First-principles data

In5P2As2Sb (Cm)
functional: DFT (PBEsol)
cell volume per atom: 28.2 Å³/atom

Hf$_3$Si$_2$ (P4/mbm), -1% (110) biaxial strain
functional: MACE-MPA-0 (machine-learned potential)
cell volume per atom: 17.6 Å³/atom

ZrVSb (I4/mmm)
functional: optB86b-vdW
cell volume per atom: 19.4 Å³/atom

TiV2Sn (Ama2)
functional: r2SCAN meta-GGA
cell volume per atom: 15.9 Å³/atom

K2LiScBr6 (I4/m)
functional: PET-OMat-S (machine-learned potential)
cell volume per atom: 30.7 Å³/atom

sphalerite ZnSe, uniaxially strained by +1% along [110]
functional: Stillinger-Weber (force field)
cell volume per atom: 22.9 Å³/atom
experiment: unstrained ZnSe (F-43m): volume 22.55 Å³/atom (diffraction)

LiCd$_2$GaTe$_4$ (I-42m), under 3 GPa pressure
functional: AM05
cell volume per atom: 29.8 Å³/atom

ScCl$_3$ (Pm-3m)
functional: DFT (PBEsol)
cell volume per atom: 29.8 Å³/atom
experiment: ScCl3 (R-3): volume 26.11 Å³/atom (293 K, diffraction)

ThCr2Si2-type SrCo$_2$Si$_2$ (I4/mmm), +0.5% (001) biaxial strain
functional: SOGGA
cell volume per atom: 15.8 Å³/atom

B19 VPt
functional: PET-OMAD-S (machine-learned potential)
cell volume per atom: 13.8 Å³/atom
experiment: VPt (P4/mmm): volume 14.08 Å³/atom (diffraction)

TiVSi$_2$C$_4$ (Pm)
functional: DFT (PBEsol)
cell volume per atom: 11.2 Å³/atom

W$_3$Ru (Immm)
functional: HSE06 hybrid DFT
cell volume per atom: 15.3 Å³/atom

LiSi (P3m1)
functional: DFT-LDA
cell volume per atom: 16.5 Å³/atom
experiment: LiSi (I41/a): volume 15.70 Å³/atom (293 K, diffraction)

Ti6Al2N (P-3m1)
functional: HSE12s
cell volume per atom: 14.9 Å³/atom

PbSi$_2$Ge$_2$ (Cm)
functional: r2SCAN meta-GGA
cell volume per atom: 24.6 Å³/atom

MoSi2-type FeAl2 (I4/mmm)
functional: PET-OMAD-S (machine-learned potential)
cell volume per atom: 12.4 Å³/atom

Li$_2$MgCd (Fm-3m)
functional: r2SCAN meta-GGA
cell volume per atom: 18.5 Å³/atom

ZrGe5O3 (P31m)
functional: DFT (PBEsol)
cell volume per atom: 14.8 Å³/atom

LiTaO$_2$ (P6$_3$/mmc)
functional: r2SCAN+D3(BJ)
cell volume per atom: 9.3 Å³/atom

Ag$_2$Al$_2$SSe$_3$ (C2)
functional: r2SCAN meta-GGA
cell volume per atom: 23.7 Å³/atom

Li$_4$SSe (R-3m)
functional: r2SCAN meta-GGA
cell volume per atom: 16.5 Å³/atom

K$_3$O$_4$F (I4/mmm)
functional: r2SCAN-L
cell volume per atom: 17.2 Å³/atom

post-perovskite MgGeO3 (Cmcm), +1.5% uniaxial strain along [010]
functional: DFT (PBEsol)
cell volume per atom: 9.3 Å³/atom
experiment: unstrained MgGeO3 (C2/c): volume 10.88 Å³/atom (293 K, diffraction)

Co$_2$PtNiAl$_2$ (P4mm)
functional: BEEF-vdW
cell volume per atom: 12.4 Å³/atom